DFT results

When Ga6Se5S (space group P3m1) (at 6 GPa) is calculated with r²SCAN+D3(BJ), the unit-cell edge length a is 3.629 angstrom, the lattice parameter c is 22.29 angstrom, the mass per unit volume is 5.523 g/cm^3, the mean NN distance is 2.378 angstrom, the smallest first-neighbour distance of selenium is 2.400 angstrom and the longest center-to-vertex distance in the Se coordination polyhedron is 2.404 angstrom.

When W3Te4 (space group P63/m, hexagonal) is calculated with DFT (r2SCAN), the unit-cell edge length a is 10.58 angstrom, the lattice parameter c is 3.535 angstrom, the mass per unit volume is 10.29 g/cm^3, the mean NN distance is 2.735 angstrom, the smallest first-neighbour distance of tellurium is 2.732 angstrom and the longest center-to-vertex distance in the Te coordination polyhedron is 3.077 angstrom.

When orthorhombic CsPbBr3 (space group Pnma) (-0.8% uniaxial strain along [001]) is calculated with DFT (r2SCAN), the unit-cell edge length a is 9.886 angstrom, the lattice constant b is 4.618 angstrom, the lattice parameter c is 16.81 angstrom, the mass per unit volume is 5.020 g/cm^3, the mean NN distance is 3.115 angstrom and the smallest first-neighbour distance of bromine is 2.862 angstrom. In the lab, CsPbBr3 (Pnma) shows a = 8.255, b = 11.759, c = 8.207 Å (diffraction, on the paper's own axes). In the lab, unstrained CsPbBr3 (orthorhombic, Pnma) shows a density of 4.87 g/cm³ (300 K).

We ran hybrid DFT (HSE06) on LiSrP (space group P4/nmm, tetragonal) and found that its unit-cell edge length a is 4.357 angstrom, its lattice parameter c is 6.827 angstrom, its mass per unit volume is 3.216 g/cm^3 and its mean NN distance is 2.786 angstrom.

When AgAuSn8 (space group C222, orthorhombic) is calculated with DFT-PBEsol, the unit-cell edge length a is 6.508 angstrom, the lattice constant b is 11.68 angstrom, the lattice parameter c is 6.561 angstrom, the mass per unit volume is 8.354 g/cm^3 and the mean NN distance is 2.861 angstrom.

We ran DFT (r2SCAN) on Hf2ZrAlC4 (space group Pmmm) and found that its unit-cell edge length a is 3.254 angstrom, its lattice constant b is 4.625 angstrom, its lattice parameter c is 6.445 angstrom, its mass per unit volume is 8.957 g/cm^3 and its mean NN distance is 2.272 angstrom.

When Ti4N3 (space group Cmmm, orthorhombic) is calculated with DFT (r2SCAN), the unit-cell edge length a is 5.956 angstrom, the lattice constant b is 8.405 angstrom, the lattice parameter c is 2.999 angstrom, the mass per unit volume is 5.165 g/cm^3 and the mean NN distance is 2.074 angstrom.

We ran DFT (r2SCAN) on Sr2N2Cl (space group C2/c, monoclinic) and found that its unit-cell edge length a is 14.65 angstrom, its lattice constant b is 4.105 angstrom, its lattice parameter c is 6.782 angstrom, its mass per unit volume is 3.979 g/cm^3, its mean NN distance is 2.086 angstrom and its ∠(a, c) of the conventional cell is 102.4 degrees.

We ran DFT (r2SCAN) on ScInAl2N4 (space group P-4m2, tetragonal) and found that its unit-cell edge length a is 3.281 angstrom, its lattice parameter c is 9.360 angstrom, its mass per unit volume is 4.446 g/cm^3, its mean NN distance is 1.971 angstrom, its smallest first-neighbour distance of nitrogen is 1.918 angstrom and its longest center-to-vertex distance in the N coordination polyhedron is 2.142 angstrom.

We ran hybrid DFT (HSE06) on Ga3B4P7 (space group I-4m2) and found that its unit-cell edge length a is 3.438 angstrom, its lattice parameter c is 35.53 angstrom, its mass per unit volume is 3.711 g/cm^3, its mean NN distance is 2.087 angstrom, its smallest first-neighbour distance of phosphorus is 2.030 angstrom and its longest center-to-vertex distance in the P coordination polyhedron is 2.290 angstrom.

We ran DFT (r2SCAN) on Ga4Sn2TeS (space group I-4, tetragonal) and found that its unit-cell edge length a is 6.014 angstrom, its lattice parameter c is 12.12 angstrom, its mass per unit volume is 5.121 g/cm^3 and its mean NN distance is 2.548 angstrom.

When Ga (space group Cmcm, orthorhombic) (under 6 GPa) is calculated with DFT-PBEsol, the unit-cell edge length a is 2.673 angstrom, the lattice parameter c is 3.187 angstrom, the mass per unit volume is 6.899 g/cm^3, the mean NN distance is 2.633 angstrom, the smallest first-neighbour distance of gallium is 2.633 angstrom and the longest center-to-vertex distance in the Ga coordination polyhedron is 2.779 angstrom. Experimentally, Ga (Cmcm) has a = 2.9, b = 8.13, c = 3.17 Å (257 K, diffraction, on the paper's own axes). Experimentally, Ga (face-centred orthorhombic, Cmce) at ambient pressure has a density of 5.91 g/cm³ (293 K).

When Pt3Rh (space group Pm-3m, cubic) (under 2 GPa) is calculated with DFT (r2SCAN), the unit-cell edge length a is 3.896 angstrom, the mass per unit volume is 19.32 g/cm^3, the mean NN distance is 2.755 angstrom, the smallest first-neighbour distance of platinum is 2.755 angstrom, the longest center-to-vertex distance in the Pt coordination polyhedron is 2.755 angstrom and the volume change is -0.716 %.

We ran r²SCAN+D3(BJ) on In4Se3S (space group R3m, rhombohedral) (ε_[11-20] = -1%, uniaxial) and found that its unit-cell edge length a is 3.984 angstrom, its lattice parameter c is 50.27 angstrom, its mass per unit volume is 5.285 g/cm^3, its mean NN distance is 2.608 angstrom, its smallest first-neighbour distance of selenium is 2.629 angstrom and its longest center-to-vertex distance in the Se coordination polyhedron is 2.635 angstrom.

When Rb3K3TeS2Se3 (space group R3, rhombohedral) (ε_[1-100] = +1.5%, uniaxial) is calculated with hybrid DFT (HSE06), the unit-cell edge length a is 9.283 angstrom, the lattice parameter c is 18.52 angstrom, the mass per unit volume is 2.925 g/cm^3, the mean NN distance is 2.875 angstrom, the smallest first-neighbour distance of rubidium is 3.513 angstrom and the longest center-to-vertex distance in the Rb coordination polyhedron is 4.504 angstrom.

We ran DFT (r2SCAN) on MoPt2-type VPt2 and found that its unit-cell edge length a is 2.724 angstrom, its lattice constant b is 3.790 angstrom, its lattice parameter c is 8.371 angstrom, its mass per unit volume is 16.95 g/cm^3 and its mean NN distance is 2.687 angstrom. Experimentally, VPt2 (Immm) has a = 2.724, b = 8.302 Å (X-ray powder diffraction, on the paper's own axes).